Calculated properties

Task: estimate the r2SCAN+U result for scheelite-type LuVO4 (I41/a).
Answer: K0 166 GPa
In the lab, LuVO4 (I41/amd) shows a bulk modulus of 147 GPa (powder, high-pressure X-ray diffraction in methanol-ethanol).

Task: estimate the r2SCAN result for Mg2SnGeSb4(110) (I-4) (remark: may be polar).
Answer: surface energy σ 0.6 J m⁻²

Task: estimate the r2SCAN result for Mg2C (P42/mnm).
Answer: shear modulus 59 GPa and elastic modulus 144 GPa

Task: estimate the r2SCAN, at 300 K with vibrations result for Ba6Mg23Si (Fm-3m).
Answer: V(300 K) from r2SCAN with phonon contributions 30.52 Å3/atom

Task: estimate the HSE06 result for SiC3 (C2/m).
Answer: theoretical band gap 0.7 eV

Q: What does r2SCAN give for Pd2Cu5Be5 (P4/nmm)?
A: The volume is 10 Å3/atom.

Task: estimate the strained cells' levels (r2SCAN, without spin-orbit coupling) result for TiPtSi (F-43m) (temperature: 900, bands: hse06, carriers: holes, doping: 19).
Answer: deformation potential constant for holes 1.5 eV

Q: What does r2SCAN give for ZnSi6P2 (I41/amd)?
A: The shear modulus is 63 GPa and the elastic modulus is 155 GPa.

Task: estimate the Boltzmann equation in r2SCAN+rVV10 result for MgAl2SiN4 (P21).
Answer: r2SCAN BTE coherent share of κ_lat at room temperature 0.75 %, anisotropy factor κ_lat(max)/κ_lat(min) at room temperature from the BTE with the r2SCAN meta-GGA 1.24, lattice thermal conductivity along the least conductive direction at room temperature (dispersion-corrected r2SCAN) 84.2 W/m·K, ⟨Γ/ω⟩ (phonon BTE, r2SCAN, 300 K) 0.28 % and BTE-calculated mean phonon thermal conductivity κph at room temperature using the r²SCAN functional 96.40 W/m·K

Q: What does r2SCAN give for RbMgBO3 (P213)?
A: The enthalpy of formation is -2.6 eV per atom.

Q: What does r2SCAN give for Cu2GaAlSe4 (I-4)?
A: The enthalpy of formation is -0.7 eV per atom.

Task: estimate the r2SCAN result for Cs3AsTe4(011) (Pnma) (remark: may be polar).
Answer: surface energy σ 0.2 J m⁻²

Q: What does B3LYP, of the electrons alone, at long wavelengths give for Pb2HfO4 (Pbam)?
A: The optical anisotropy Δn is 0.277 and the RI is 2.139.

Task: estimate the r2SCAN result for CaMgHf3C2O3 (R3m).
Answer: volume 12 Å3/atom

Task: estimate the Boltzmann equation in r2SCAN+U result for GeVO3 (R-3) (temperature: 300).
Answer: mean relative phonon linewidth at room temperature (BTE, r2SCAN+U) 1.06 % and proportion of κ_lat due to intermode phonon tunnelling at room temperature (Boltzmann transport, r²SCAN+U) 1.25 %

Task: estimate the r2SCAN+rVV10 result for IrPS (P213).
Answer: volume 15 Å3/atom

Q: What does r2SCAN give for CaPb5(010) (Cmmm)?
A: The work function φ is 4.0 eV.

Task: estimate the r2SCAN result for Al3B8 (Pmmm).
Answer: enthalpy of formation 0.1 eV per atom

Q: What does r2SCAN+rVV10 give for Pb3SbTe2 (I4/mmm)?
A: The magnetic moment is 0.0 μ_B/atom.

Q: What does r2SCAN give for Nb2ON2F (C2/m)?
A: The spectral width of the hyperbolic region is 1.02 eV, the chroma in the L*a*b* color space is 16, the L* is 49, the redness (a*) is 14, the CIELAB b* is -7 and the smallest eigenvalue of the plasma frequency tensor is 0.75 eV.

Q: What does r2SCAN+rVV10 give for NaZn2Cr2O10H3 (C2/m)?
A: The density is 3.75 g/cm3, the ΔE vs. competing phases is -29 meV/atom and the E_coh per atom is 4.34 eV per atom.
Measurements on NaZn2Cr2O10H3 (phase not stated) find a density of 3.24 g/cm³ (specific gravity).

Task: estimate the PBEsol result for LiMgB2H (R3m).
Answer: magnetic moment 0.0 μ_B/atom

Task: estimate the r2SCAN0 result for HoSnF7 (P21).
Answer: density 5.29 g/cm3 and ΔE vs. competing phases 7 meV/atom

Task: estimate the r2SCAN result for Ga2CN (P-4m2).
Answer: shear modulus 85 GPa and elastic modulus 217 GPa

Task: estimate the r2SCAN result for CaAu5(100) (F-43m).
Answer: surface energy σ 0.9 J m⁻²

Q: What does HSE06 give for YAcO3 (Pnma)?
A: The theoretical direct band gap is 5.97 eV and the theoretical band gap in the presence of spin-orbit coupling is 5.79 eV.

Q: What does r2SCAN give for Mo7N8 (P2/m)?
A: The shear modulus is 202 GPa and the elastic modulus is 497 GPa.

Task: estimate the DD-RSH-CAM with spin-orbit coupling result for hexagonal YGaO3 (P63cm).
Answer: theoretical band gap 6.1 eV

Task: estimate the r2SCAN+rVV10 result for ordered Hg0.5Cd0.5P2 (C2).
Answer: volume 22 Å3/atom

Q: What does r2SCAN give for Ir4Si5 (P-4c2)?
A: The density is 11.29 g/cm3 and the E_coh per atom is 6.44 eV per atom.

Task: estimate the r2SCAN result for HfPd2 (P6222).
Answer: volume 17 Å3/atom

Q: What does r2SCAN give for MgGa2SnN4 (I-42m)?
A: The shear modulus is 84 GPa and the elastic modulus is 215 GPa.